Calculated properties

crystal; symmetry; case; method; remark; result; measured
tetragonal Ni6InAs; No. 123; In_As× center, 32 atoms per supercell; GGA-PBE; doubtful; "spin polarisation of the electronic states near the Fermi level -8.58 %; total magnetization of the cell 1.549 Bohr magnetons"; -
trigonal YScAlN3 (11-20); No. 156; d_slab = 6.4 Å; r²SCAN; doubtful: it includes the strain energy of another functional's geometry; surface formation energy 2.00 J m-2; -
ilmenite-type ZnSiO3; R-3; neutral Si-on-Zn antisite, 40-atom cell; PBEsol+U; -; "calculated widest DOS gap near the Fermi level E_F 2.652 eV; calculated energy of the lowest unoccupied state relative to the highest occupied state 1.261 eV"; -
HfZrSe4; C2/m; sheet, 1 layer; PBE0@PBE; -; calculated bandgap 1.83 eV; -
orthorhombic Sn2GeSiO8; No. 35; -; GGA-PBEsol; -; calculated minimum direct band gap 1.426 eV; -
A-type scandia (0001); -; d_slab = 16.6 Å; GGA-PBEsol; -; calculated bandgap 3.70 eV; bulk Sc2O3 (cubic, Ia-3): band gap = 6.0 eV
tetragonal Li3TlTeSe2; No. 123; -; GGA-PBEsol; -; ΔE_f -0.61 eV per atom; -
orthorhombic NaInOS; No. 25; V_O× center, 32-atom supercell, elemental reference states; MACE-MPA-0 (machine-learned potential); -; energy of formation 3.68 eV; -
orthorhombic CoNiSi4 (100); No. 59; d_slab = 7.5 Å; LDA; doubtful: it includes the strain energy of another functional's geometry; surface formation energy 2.00 J m-2; -
monoclinic In4Ga2Al2Sb3As5; No. 6; -; LDA; -; mixing energy relative to In2GaAlAs4 and In2GaAlSb4 in the R3m structure 32.48 meV/atom; -
2H-WS2; P63/mmc; sheet, 2 layers; rev-vdW-DF2; -; calculated bandgap 1.42 eV; WS2 (trilayer, P63/mmc): optical gap = 1.53 eV (few layers, 3 layers, photoluminescence)
rhombohedral boron subarsenide (B6As); No. 166; (0001) slab, d_slab = 7.9 Å; HSE06; -; EA 3.81 eV; -